Computed values

Q: What does HSE give for FeScO3 (space group R32) (at 4 GPa)?
A: The total magnetic moment per atom is 0.00 μB per atom.

Task: estimate the TPSS result for PdNi (space group #187) (ferromagnetic configuration).
Answer: total magnetic moment per atom 0.55 μB per atom

Task: estimate the GGA-PBEsol result for RhNi (space group #166) (cell parameters taken from CoNi).
Answer: total magnetic moment per atom 0.00 μB per atom

Q: What does GGA-PBEsol give for MoCo$_{2}$ (space group #227) (under biaxial strain of -2.4% in the (001) plane)?
A: The total magnetic moment per atom is 0.32 μB per atom.

Task: estimate the GGA-PBEsol result for CoCu$_{3}$ (space group #65) (+1% uniaxial strain parallel to [100]).
Answer: total magnetic moment per atom 0.33 μB per atom

Q: What does GGA-PBE give for Mn$_{3}$Fe$_{3}$GaGe (space group #99) (+2.25% (001) biaxial strain, out-of-plane dimension fixed)?
A: The total magnetic moment per atom is 1.55 μB per atom.

Task: estimate the LDA result for CuFeSeTe (space group #25).
Answer: total magnetic moment per atom 0.00 μB per atom

Task: estimate the LDA result for β-cobalt metal.
Answer: total magnetic moment per atom 1.61 μB per atom
When Co (Fm-3m) is measured, the saturation moment per atom is 1.7 μB (close-packed cubic).

Q: What does SCAN give for PtRhCo2 (space group R-3m)?
A: The total magnetic moment per atom is 1.23 μB per atom.

Q: What does r²SCAN give for La$_{2}$Mn$_{3}$AuSi$_{4}$ (space group #115) (under biaxial strain of +1.5% in the (001) plane)?
A: The total magnetic moment per atom is 0.95 μB per atom.

Q: What does LDA give for Pd$_{3}$Mn (space group #221) (cell parameters taken from Ni$_{3}$Mn)?
A: The total magnetic moment per atom is 0.92 μB per atom.

Task: estimate the GGA-PBE result for V4Co7Ge6 (space group Im-3m) (on the lattice of Ti4Co7Ge6).
Answer: total magnetic moment per atom 0.29 μB per atom

Q: What does GGA-PBE give for HfCoSi (space group F-43m) (on the lattice of VCoSi) (remark: doubtful)?
A: The total magnetic moment per atom is 0.00 μB per atom.

Task: estimate the SCAN result for NaTiSi$_{2}$O$_{6}$ pyroxene (space group #15).
Answer: total magnetic moment per atom 0.10 μB per atom

Task: estimate the optB88-vdW result for HfWTi$_{2}$O$_{8}$ (space group #65).
Answer: total magnetic moment per atom 0.15 μB per atom

Q: What does SCAN give for LuBi$_{2}$FeO$_{6}$ (space group #148) (under 20 GPa)?
A: The total magnetic moment per atom is 0.10 μB per atom.

Q: What does LDA give for HfVO4 (space group Pmc21) (+1% uniaxial strain along [001], other dimensions held)?
A: The total magnetic moment per atom is 0.14 μB per atom.

Q: What does GGA-PBEsol give for Sn2SbVO6 (space group Pmm2) (on the lattice of Sn2SbNbO6)?
A: The total magnetic moment per atom is 0.06 μB per atom.

Task: estimate the rVV10 result for MnFe$_{2}$Sn (space group #123).
Answer: total magnetic moment per atom 0.23 μB per atom
As measured, MnFe2Sn (P63/mmc) has a saturation moment per atom of 1.468 μB (polycrystal, 10 K).

Task: estimate the HSE03 result for SbFeO$_{3}$ (space group #161).
Answer: total magnetic moment per atom 0.00 μB per atom

Task: estimate the PW91 result for Y2Co2O3S3 (space group P-4m2).
Answer: total magnetic moment per atom 0.13 μB per atom

Task: estimate the GGA-PBEsol result for Cs$_{2}$VPbCl$_{6}$ (space group #225).
Answer: total magnetic moment per atom 0.30 μB per atom

Task: estimate the rSCAN result for rhombohedral FeF3 (space group R-3c).
Answer: total magnetic moment per atom 0.00 μB per atom

Q: What does GGA-PBEsol give for SbVO$_{4}$ (space group #119) (remark: not the ground state)?
A: The total magnetic moment per atom is 0.31 μB per atom.

Q: What does PBE+U give for KBa$_{4}$V$_{3}$O$_{12}$ (space group #229)?
A: The total magnetic moment per atom is 0.00 μB per atom.

Q: What does GGA-PBEsol give for NiFe2O4 (space group Fd-3m) (at 5 GPa)?
A: The total magnetic moment per atom is 0.57 μB per atom.
As measured, NiFe2O4 (spinel, Fd-3m) at ambient pressure has a saturation moment per atom of 0.343 μB.

Task: estimate the PBE+U result for Ca$_{2}$FeF$_{6}$ (space group #64).
Answer: total magnetic moment per atom 0.00 μB per atom

Q: What does r²SCAN give for BiMn2CoO6 (space group Cmc21)?
A: The total magnetic moment per atom is 0.40 μB per atom.

Task: estimate the GGA-PBE result for Ti$_{2}$V$_{6}$C$_{5}$ (space group #166).
Answer: total magnetic moment per atom 0.00 μB per atom

Q: What does GGA-PBEsol give for La2TiGaO6 (space group P4/mmm)?
A: The total magnetic moment per atom is 0.06 μB per atom.

Q: What does r²SCAN give for K$_{2}$CaNiF$_{6}$ (space group #123)?
A: The total magnetic moment per atom is 0.00 μB per atom.

Task: estimate the GGA-PBE result for magnetite (triiron tetraoxide) (under 8 GPa).
Answer: total magnetic moment per atom 0.57 μB per atom
As measured, Fe3O4 (inverse spinel, Fd-3m) at ambient pressure has a saturation moment per atom of 0.581 μB (extrapolated to 0 K from magnetization above 120 K).